- calcium copper oxide CaCuO2 (space group P4/mmm): WC bulk elastic modulus 136 GPa; vs experimental value: bulk modulus = 96 GPa
- intermetallic Ce4AuPdCu2 (space group Pmmm), at 1 GPa: PBE cell length a 4.138 Å, lattice parameter b 6.401 Å, unit-cell parameter c 6.409 Å, density 9.692 g/cc, mean NN distance 2.964 Å, shortest Pd–X distance (X in the first shell) 3.108 Å
- Sc4S3Se3, sheet: PBEsol electron affinity (EA) 5.04 eV
- intermetallic CuZr (space group Cm): PBE enthalpy of formation -0.15 eV atom⁻¹
- CuGaSeTe (space group I212121): revPBE atomic volume 26.6 A^3/atom
- ordered NaCl0.5I0.5 (space group R-3m): PBE density 3.007 g/cc, mean NN distance 3.007 Å, cell length a 4.329 Å, unit-cell parameter c 21.27 Å, mean Na-site bond distance (CN = 6) 3.069 Å
- tin platinum telluride SnPtTe4 (space group P2/m): PBE average DOS within approximately ±0.2 eV of the Fermi level 0.370 states/eV per atom
- SiC (space group P63/mmc): LDA average DOS within approximately ±0.2 eV of the Fermi level 0.121 states/eV per atom, energy per atom referenced to the R3m structure 737.2 meV/atom
- CuAu-ordered AgInSe2 (space group P-4m2): B3PW91 calculated lowest direct bandgap 0.729 eV; vs experimental value: AgInSe2 (chalcopyrite, I-42d): band gap = 1.24 eV (direct)
- Mg2GeSnO6 (space group Cc), +0.5% isotropic strain within the (100) plane: r2SCAN hole eff. mass (directional harmonic avg.) 4.750 mₑ, ΔE vs. the undeformed cell 0.174 meV/atom, mean in-plane normal stress in the tension-positive convention 0.746 GPa
- D022 Ni3V, at 8 GPa: PBE relative volume change -3.405 %
- Se (space group C2/m): r2SCAN atomic volume 22.9 A^3/atom; vs experimental value: Se (P21/c): volume = 30.13 Å³/atom (diffraction)